Sc4Sb3Te (#65) by r2SCAN+rVV10 → ρ 5.55 g/cm3, energy relative to competing phases 8 meV per atom, cohesive energy 4.65 eV atom⁻¹, total density of states (TDOS) at E_F 0.29 per eV per atom
Zn3CoSc4 (#123) by r2SCAN meta-GGA → net magnetic moment μ 0.00 μ_B/atom
Fe2Tc3Si3 (10-10) (#193) by r2SCAN meta-GGA → E_surf 2.19 J/m2
Ti2CrO5 (#2) by r2SCAN+U → atomic volume 10.6 Å³ per atom; vs experiment: Ti2CrO5 (C2/c): volume = 10.37 Å³/atom (diffraction)
sodium monosilicide (#15) by r2SCAN meta-GGA → bulk elastic modulus 21 GPa; vs experiment: bulk modulus = 24 GPa (powder, Murnaghan equation of state)
Au4Mg4Ca3 (#71) by r2SCAN meta-GGA → atomic volume 22.9 Å³ per atom
rock-salt magnesium monoxide by r2SCAN+rVV10 → electron DOS mass 0.37 mₑ, hole density-of-states effective mass 4.96 mₑ, lightest principal electron mass 0.38 mₑ, largest principal value of the conduction-band effective mass tensor 0.38 mₑ, abs(E_c↑ − E_c↓) 0.00 eV, closest approach in energy of the top valence band to the next lower band around the VBM 0.00 eV
Pt6Co7 (#166) by r2SCAN meta-GGA → max. atomic moment 2.15 μB, magnetization 1.11 T, absolute DOS spin polarization at E_F 69 %, lowest energy among non-FM spin configurations, referenced to FM 39 meV per magnetic atom
Tl2SiS3 (#2) by G0W0@r2SCAN (with r2SCAN's spin-orbit coupling added) → calculated E_g^dir (G0W0+SOC) 3.09 eV, calculated E_g,dir − E_g (G0W0+SOC) 0.10 eV
Sc3Cu (Pnma), (031) surface by RPBE → ΔE_H (RPBE) -1.11 eV
wurtzite-derived magnesium germanium nitride, neutral nitrogen-site vacancy (V_N), N-rich by r2SCANh → formation energy 3.62 eV
zinc fluosilicate (01-12) (#148), against: GaN by HSE06, as a correction to r2SCAN+rVV10 → IP_HSE06 11.84 eV, electron affinity (EA) from the HSE06 hybrid functional 3.22 eV
Sc6S5 (#12) by r2SCAN meta-GGA → formation enthalpy -1.93 eV atom⁻¹
ZnMg2Te3 (#9) by SCAN → formation enthalpy -0.81 eV atom⁻¹
ZrTi2 (P6/mmm), (21-31) surface by r2SCAN meta-GGA → E_surf 2.01 J/m2
Cu18ScSr17P18 (#164) by r2SCAN meta-GGA → bulk elastic modulus 73 GPa